Simulation summary

hybrid DFT (HSE06) gives chalcopyrite silver indium disulfide (I-42d) a theoretical largest gap near E$_F$ of 1.496 eV and a theoretical HOMO-LUMO gap of 1.496 eV. As measured, AgInS2 (I-42d) has a band gap of 1.9 eV (chalcopyrite).

DFT (PBEsol) predicts that Pb substituting for Li (site 1 of 2) in hexagonal LiO (P63/mmc) (1 in 36) has a theoretical largest gap near E$_F$ of 1.459 eV and a theoretical HOMO-LUMO gap of 0.000 eV. In experiments on undoped LiO (P63/mmc), the optical gap is 3.0 eV (powder, 295 K, UV/Vis diffuse reflectance).

rev-vdW-DF2 gives Bi$_4$Sb$_2$Se$_3$Te$_6$ (P3m1) a theoretical largest gap near E$_F$ of 0.275 eV and a theoretical HOMO-LUMO gap of 0.275 eV.

PBE0 gives a mercury atom occupying a zinc lattice site (HgZn) (4-fold site) in KZn4P3 (R-3m, no. 166) (1 of 16 replaced) a theoretical largest gap near E$_F$ of 1.548 eV and a theoretical HOMO-LUMO gap of 1.548 eV.

hybrid DFT (HSE06) gives reidite (ZrSiO4) (I41/a) a theoretical largest gap near E$_F$ of 6.002 eV and a theoretical HOMO-LUMO gap of 6.002 eV. Experiment gives ZrSiO4 (body-centred tetragonal, I41/amd) a band gap of 6.5 eV (approximate experimental value).

GFN1-xTB (tight binding) predicts that TiSi$_4$C$_5$ (I-4) has a theoretical largest gap near E$_F$ of 1.186 eV and a theoretical HOMO-LUMO gap of 1.186 eV.

WC predicts that AsNbO$_4$ (P2$_1$) has a theoretical largest gap near E$_F$ of 2.929 eV and a theoretical HOMO-LUMO gap of 2.929 eV.

DD-RSH-CAM predicts that Pb at the Al position in Ag$_2$AlBO$_4$ (I-4) (substituted fraction x = 1/4) (remark: doubtful) has a theoretical largest gap near E$_F$ of 1.597 eV.

hybrid DFT (HSE06) predicts that β-iron disilicide has a theoretical largest gap near E$_F$ of 1.612 eV and a theoretical HOMO-LUMO gap of 1.612 eV. In the lab, it shows a band gap of 0.85 eV (β, direct).

hybrid DFT (HSE06) predicts that a neutral Se vacancy (4-fold site) in In$_2$Se$_5$ (I4/m) (supercell of 28 atoms) has a theoretical largest gap near E$_F$ of 1.353 eV, a theoretical HOMO-LUMO gap of 0.000 eV, a total spin magnetic moment of the cell of 1.999 μB and a largest on-site spin moment of 0.290 μB.

hybrid DFT (HSE06) predicts that Sr substituting for Ca in LiCaCl3 (R3c) (1 in 6) has a theoretical largest gap near E$_F$ of 7.075 eV and a theoretical HOMO-LUMO gap of 7.075 eV.

rVV10 gives CdSnO2 (P21/m) a theoretical largest gap near E$_F$ of 0.881 eV and a theoretical HOMO-LUMO gap of 0.881 eV.

DFT (PBEsol) predicts that Ba$_2$SiSe$_4$ (Ama2) has a theoretical largest gap near E$_F$ of 2.463 eV and a theoretical HOMO-LUMO gap of 2.463 eV.

HISS predicts that Pt at the Mg position in magnesium carbodiimide (R-3m) (substituted fraction x = 1/16) has a theoretical largest gap near E$_F$ of 3.917 eV and a theoretical HOMO-LUMO gap of 3.917 eV.

r2SCAN0 predicts that a neutral O vacancy in Ba$_4$NiO$_6$ (R-3c) (supercell of 44 atoms) (remark: doubtful: the cells may be in different spin or electronic states, so their differences needn't come from the stated change) has a theoretical largest gap near E$_F$ of 3.081 eV and a theoretical HOMO-LUMO gap of 3.081 eV.

r2SCAN0 predicts that the neutral Po self-interstitial in SrPtPoO$_6$ (P312) (supercell of 27 atoms) has a theoretical largest gap near E$_F$ of 2.101 eV and a theoretical HOMO-LUMO gap of 2.101 eV.